DFT results

crystal	space group	case	experiment	functional	calculated band gap [eV]
trigonal GaAgS₂	No. 156	+3% uniaxial strain along [11-20]	unstrained GaAgS2 (I-42d): band gap = 2.7 eV (77 K, photoluminescence excitation)	HISS	1.86
trigonal Cu₅MgS₅Se	No. 156	+1.5% biaxial strain in the (0001) plane	-	hybrid DFT (HSE06)	0.00
rhombohedral BiIn₅Au₆	No. 155	+4.5% uniaxial strain along [1-100]	-	optB86b-vdW	0.00
cubic PtMn₃	No. 223	-	PtMn3 (cubic L1_2, Pm-3m): band gap = 0 eV (metallic, no gap)	DFT-LDA	0.00
hexagonal NbTi₃Se₈	No. 187	-	-	r2SCAN+D3(BJ)	0.00
monoclinic ordered CaMgSi₀.₅Ge₀.₅	No. 11	-	-	hybrid DFT (HSE06)	0.29
K3NaNb4O12	Im-3m	-1.2% biaxial strain in the (111) plane	-	M11	8.30
orthorhombic NbTlF₈	No. 38	-	-	evGW0@r2SCAN	4.46